## rutile-type VF2, biaxial ε∥ = -1%, (001) plane
GGA-PBE results
remark: without LO-TO splitting
top zone-centre optical mode: 466 cm^-1

## hafnium selenide HfSe2 (space group P-3m1), lattice fixed to that of HfS2
PBE+D3(BJ) results
B0: 70 GPa

## MgGeN2 (space group P2_1/c), biaxial ε∥ = +1%, (010) plane
GGA-PBE results
effective mass of electrons: 0.23 m_0

## Fe2Ni4GeSi (space group P4/mmm), biaxial ε∥ = +1%, (001) plane
PET-OMat-S (machine-learned potential) results
average volume per atom: 11.5 Å³ per atom

## HgCdSeTe (space group Amm2)
PET-OMat-S (machine-learned potential) results
average volume per atom: 28.9 Å³ per atom

## IrS2 (space group Pa-3)
PBE+D3(BJ) results
B0: 180 GPa

## LaPtIn (space group P-62m)
PW91 results
electronic density of states near the Fermi level (within about 0.2 eV): 0.702 states/eV per atom

## thallium tin chloride Tl2SnCl6 (space group Fm-3m), P = 1 GPa
GGA-PBEsol results
remark: doubtful
orientationally averaged effective hole mass (harmonic average): 1.083 m_0

## lithium titanium tungsten oxide Li2TiWO6 (space group P4/mmm)
r2SCAN+rVV10 results
effective mass of electrons: 0.28 m_0

## zirconium selenide ZrSe3 (space group P2_1/m)
rev-vdW-DF2 results
remark: doubtful: the gap is so narrow that the bands may be crossed or inverted
calculated VBM–CBM gap: 0.04 eV
lab value: band gap 1.1 eV (single crystal, 295 K, optical absorption)

## Hf5NbC6 (space group C2/m), +2% biaxial strain in the (001) plane
r²SCAN results
remark: doubtful
E_strained − E_unstrained: 17.28 meV atom⁻¹

## LiSbSe2 (space group Cm)
PBE+D3(BJ) results
remark: doubtful: the gap is so narrow that the bands may be crossed or inverted
calculated VBM–CBM gap: 0.05 eV

## NbRe3S4Se4 (space group Pm)
AM05 results
electronic density of states near the Fermi level (within about 0.4 eV): 0.219 states/eV per atom

## scandium lead niobium oxide ScPb2NbO6 (space group Pmm2), -1.6% uniaxial strain parallel to [010]
GGA-PBEsol results
remark: doubtful
effective mass of electrons: 0.85 m_0

## BaLuAl4Ge4 (space group P2/m)
PW91 results
electronic density of states near the Fermi level (within about 0.2 eV): 0.229 states/eV per atom

## wolframite-type ScTaO4, biaxial ε∥ = -1.5%, (001) plane
GGA-PBEsol results
E_strained − E_unstrained: 5.184 meV atom⁻¹
average in-plane stress (tensile positive): -4.899 GPa

## ordered AlAs0.5Sb0.5 (space group R3m), +1% uniaxial strain parallel to [11-20]
GGA-PBE results
minimum optical phonon frequency ω_min at the Γ point (imaginary modes negative): 59.59 cm^-1

## γ′-Ni3Al
GGA-PBE results
electronic density of states near the Fermi level (within about 0.2 eV): 0.861 states/eV per atom
mean Fermi velocity ⟨vF⟩: 2.437 10⁵ m/s
spin polarization near the Fermi level: -42.83 %
largest on-site spin moment: 0.272 μ_B
lab value: ordered moment 0.075 μB (cubic Cu3Au type (L1_2), for Ni, magnetisation)

## InGaSSe (space group P3m1)
PBE+D3(BJ) results
unit-cell parameter a: 3.811 Å
cell length c: 15.99 Å
density: 4.880 g/cm^3
mean nearest-neighbour (NN) spacing: 2.510 Å

## ordered RuGe0.75Si0.25 (space group R3), biaxial ε∥ = -1.5%, (0001) plane
GGA-PBEsol results
E_strained − E_unstrained: 8.753 meV atom⁻¹
average in-plane stress (tensile positive): -6.545 GPa

## CSi3 (space group P-4m2)
PET-OMAD-S (machine-learned potential) results
remark: without LO-TO splitting
top zone-centre optical mode: 650 cm^-1

## cubic LaAlO3
GGA-PBE results
average volume per atom: 11.1 Å³ per atom
lab value: volume 11.08 Å³/atom (diffraction)

## ordered Cd0.5Mg0.5Te (space group P3m1)
GGA-PBEsol results
density: 4.809 g/cm^3
mean nearest-neighbour (NN) spacing: 2.796 Å
unit-cell parameter a: 4.576 Å
cell length c: 7.463 Å
mean bond length between the Mg site and its 4 nearest neighbours: 2.789 Å

## Cu3Au-type TaIr3
r²SCAN results
average volume per atom: 14.9 Å³ per atom
lab value: volume 14.67 Å³/atom (diffraction)